With HSE06, we obtain for wurtzite GaN in P63mc a calculated band gap of 3.04 eV. In the lab, it shows a band gap of 3.5 eV (wurtzite).
Calculations on hexagonal La2O2S in P-3m1 with PBEsol yield a lowest optical-branch frequency at the BZ center (negative for an imaginary mode) of 105.8 cm-1, an ε∞ (isotropic average) of 5.381, an orientationally averaged refractive index in the long-wavelength limit of 2.320 and an optical birefringence (extraordinary minus ordinary) of 0.009. Experimentally, it has an electronic permittivity of 4.67 and a refractive index of 2.2 (hexagonal, single crystal).